Calculations on NiRuF6 (space group #148) (fixed FeNiF6 cell) with GGA-PBEsol yield a magnetic moment of 0.50 Bohr magnetons per atom. Calculations on Al2MnV (space group #123) (+3% (001) biaxial strain) with OFR2 yield an electronic DOS in a window of about ±0.2 eV centered on the Fermi energy of 0.585 states/eV per atom, a Fermi-surface average of v_F of 3.325 10⁵ m/s, a spin polarization near the Fermi level of -21.31 % and a largest local spin magnetic moment μ_spin of 2.274 μ_B. Calculations on YSi2 (space group P6/mmm) with PET-OMat-S (machine-learned potential) yield a V/N of 19.1 Å^3/atom. In experiments on it, the volume is 17.53 Å³/atom (diffraction). Calculations on AlIr4Ta3 (space group #123) with SOGGA yield a V/N of 15.0 Å^3/atom. With r2SCAN-L, we obtain for In2SrO4 (space group #40) (-0.75% (001) biaxial strain) a calculated direct gap E_g,dir of 1.465 eV. As measured, unstrained In2SrO4 (tunnel structure, Pnma) has a band gap of 3.6 eV. Calculations on Ni9SbSn2 (space group #123) with MACE-MPA-0 (machine-learned potential) yield an elastic tensor component C44 of 94.97 GPa, a ν (Hill average) of 0.299, a polycrystalline longitudinal elastic wave velocity v_l of 5.362 km s⁻¹, a S-wave velocity of the polycrystalline material of 2.872 km s⁻¹ and a θ_D from the mean sound velocity of 407.2 K. Calculations on GaAl2Cu3Se6 (space group #5) (fixed Cu3Al2InSe6 cell) with HSE06+D3 yield a calculated direct gap E_g,dir of 1.443 eV. With HSE06+D3(BJ), we obtain for C6H13ClN2 (space group Cmc21) (at 1 GPa) a calculated bandgap energy of 6.29 eV. With r2SCAN+D3(BJ), we obtain for Al3In2P2Sb3 (space group Cm) a calculated direct gap E_g,dir of 1.200 eV. Calculations on LiNbO3-type NiTiO3 with PBEsol+SOC (remark: not the ground state) yield a magnetic moment of 0.40 Bohr magnetons per atom. Experimentally, NiTiO3 (R-3) has a saturation moment per atom of 0.446 μB (in a saturating field, 1.5 K, pulsed-field magnetisation). With r²SCAN, we obtain for CuSc2C2 (space group #12) (-3% strain along [001], no Poisson relaxation) an avg. NN distance r_NN of 2.021 Å, a minimum first-shell distance around Sc of 2.178 Å and a d_max from Sc to its first coordination shell of 2.396 Å. Calculations on Sr2SnBi2 (space group Immm) with GGA-PBEsol yield a V/N of 33.6 Å^3/atom.